| Crystal | Space group | Case | Method | Remark | Result | measured |
|---|---|---|---|---|---|---|
| TiIr | Cmmm, #65 | biaxial ε_∥ = -0.75%, (001) plane | GAM | - | atomic volume 14.8 Å³/atom | unstrained TiIr (P4/mmm): volume 15.21 Å³/atom (diffraction) |
| Ta3NbCr2 | P4/mmm, #123 | - | DFT (PBEsol) | without LO-TO splitting | top zone-centre optical mode 268 cm^-1 | - |
| VTiCN | R-3m | - | DFT (PBEsol) | - | bulk elastic modulus 307 GPa | - |
| barium metatantalate | P-31m, #162 | biaxial ε_∥ = +0.8%, (0001) plane | PET-OMat-S (machine-learned potential) | - | atomic volume 16.3 Å³/atom | - |
| AuCuAl | Ama2, #40 | - | DFT (r2SCAN) | - | ρ(300 K) 7.0 uOhm cm | - |
| ScWV4 | F-43m | - | rMS-RPBEl | - | E_f 0.16 eV/atom | - |
| LiMoOsGa | F-43m, #216 | - | DFT (PBEsol) | - | bulk elastic modulus 206 GPa | - |
| HfAgCuIn | F-43m, #216 | - | PET-MAD-S 1.6 (machine-learned potential) | - | Hill shear modulus 38.50 GPa; VRH Young's modulus 103.8 GPa; stiffness matrix element C11 141.1 GPa; stiffness matrix element C12 100.3 GPa; stiffness matrix element C44 58.85 GPa; Poisson's ratio ν_H in the Hill approximation 0.348 | - |
| VFeP | P63/mmc, #194 | - | DFT (r2SCAN) | without LO-TO splitting | top zone-centre optical mode 395 cm^-1 | - |
| MgZrTeO6 | P312, #149 | - | hybrid DFT (HSE06) | without LO-TO splitting | top zone-centre optical mode 699 cm^-1 | - |
| ZrTaSnS6 | P3m1, #156 | - | SOGGA | - | mean density of states in a window of roughly ±0.2 eV centred on E_F 0.284 states/eV per atom | - |
| Y2HfTi3Ir4 | C222, #21 | +0.8% [100] uniaxial strain | PET-OMAD-S (machine-learned potential) | - | strain energy per atom 0.490 meV atom⁻¹; uniaxial normal stress (compression negative) 1.057 GPa | - |
| WSe3 | Im-3 | - | DFT (PBEsol) | - | frequency of the lowest Γ-point optical mode (negative values denote imaginary frequencies) 86.52 cm^-1 | - |
| HfSn2S3Se3 | P3m1, #156 | - | RS-DDH | - | computed E_g^dir 2.026 eV | - |
| CsYIn2I4Br2 | P1, #1 | +1% [001] uniaxial strain | evGW0@r2SCAN | - | computed band gap E_g 4.03 eV | - |
| Cd2SnSiN4 | I-4 | on the lattice of Zn2SnSiN4 | HISS | - | computed E_g^dir 3.476 eV | - |
| ZrNbV4 | F-43m, #216 | +1% [111] uniaxial strain | DFT (r2SCAN) | - | lattice constant a 7.226 Å; calculated density 6.830 g/cm³; average nearest-neighbor distance 2.689 Å; minimum first-shell coordination distance d_min of V 2.535 Å; longest V bond length in the first coordination shell 2.572 Å; average Poisson strain -0.500 % | - |
| ZnAl4Sb4S | R3m, #160 | +2.25% shear, axes [0001] and [1-100] | DFT (PBEsol) | - | strain energy per atom 1.059 meV atom⁻¹; shear component of the stress tensor 0.547 GPa | - |
| stannite-type Cu2HgSnTe4 | - | biaxial ε_∥ = +2.25%, (001) plane | hybrid DFT (HSE06) | - | atomic volume 31.0 Å³/atom | - |
| NiWSe4 | P2/c, #13 | - | hybrid DFT (HSE06) | doubtful: the reference from which the result counts may be unsound | E_f -0.15 eV/atom | - |
| B2NP | P-4m2, #115 | - | DFT (r2SCAN) | without LO-TO splitting | top zone-centre optical mode 922 cm^-1 | - |
| ScRhFeCd | F-43m, #216 | - | DFT (LDA) | - | atomic volume 15.0 Å³/atom | - |
| CaNiGa6 | P4/mmm, #123 | fixed CaAuGa6 cell | DFT (r2SCAN) | - | mean density of states in a window of roughly ±0.2 eV centred on E_F 0.354 states/eV per atom | - |
| BaAu2SiTe3Se | P1, #1 | [100] axis strained by +1.6%, remaining dimensions unchanged | hybrid DFT (HSE06) | - | computed E_g^dir 1.477 eV; strain energy per atom 0.827 meV atom⁻¹; uniaxial normal stress (compression negative) 0.497 GPa | - |